DFT results

VNi2Ga (space group P21/m)
functional: r²SCAN
mass density: 8.319 g/cc
mean nearest-neighbor separation: 2.456 Å
a-axis lattice constant: 5.228 Å
unit cell dimension b: 3.534 Å
unit-cell parameter c: 5.567 Å
interaxial angle β in the conventional cell: 112.5 deg

ZrVS2Se2 (space group P-3m1), (0001)-plane biaxial strain: +2%, cell clamped out of plane
functional: rev-vdW-DF2
spin polarization near the Fermi level: 71.63 %
maximum site-projected spin moment: 1.175 μ_B
energy difference ΔE with respect to the unstrained lattice: 6.647 meV/atom
average in-plane stress (tensile positive): 2.584 GPa

YAuOSe (space group Cmme)
functional: SevenNet-l3i5 (machine-learned potential)
polycrystalline shear modulus in the Voigt-Reuss-Hill approximation: 31.60 GPa
modulus of elasticity (Hill average): 83.96 GPa
Hill-averaged Poisson ratio: 0.328
isotropic aggregate V_P: 3.870 km s⁻¹
speed of sound (shear waves, polycrystal): 1.957 km s⁻¹
elastic Debye temperature θ_D: 244.1 K

Au2CuPbTe4 (space group I-42m)
functional: HSE
density of states N(E) averaged over approximately E_F ± 0.2 eV: 0.389 states/eV per atom

C5H5F3GaN (space group P2_1/c)
functional: PET-MAD-S 1.6+D3(BJ) (machine-learned potential)
polycrystalline shear modulus in the Voigt-Reuss-Hill approximation: 4.59 GPa
modulus of elasticity (Hill average): 12.42 GPa
Hill-averaged Poisson ratio: 0.352

ordered Ga0.4In0.6N (space group I4/mmm)
functional: r²SCAN
V/N: 11.5 A^3/atom

GaB5P6 (space group P3m1)
functional: SevenNet-l3i5 (machine-learned potential)
bulk modulus B: 134 GPa

Mn5Pt4Au (space group P4/mmm), FM spin arrangement
functional: BLYP
remark: doubtful: it includes the strain energy of another functional's geometry
E_form: -0.30 eV per atom

MnFe3Se4 (space group P-42m)
functional: HSE
maximum site-projected spin moment: 4.268 μ_B

wurtzite indium arsenide (space group P6_3mc), +2.25% shear deformation between [0001] and [1-100]
functional: HSE
theoretical band gap: 0.44 eV
experiment: InAs (wurtzite, P63mc): band gap = 0.48 eV (nanostructure, 10 K, polarized photocurrent spectroscopy)

Au2HgSiSe4 (space group I-42m)
functional: DFT-LDA
E_form: -0.11 eV per atom

ZnSb4Te7 (space group P-3m1)
functional: HSE
theoretical smallest direct gap: 0.450 eV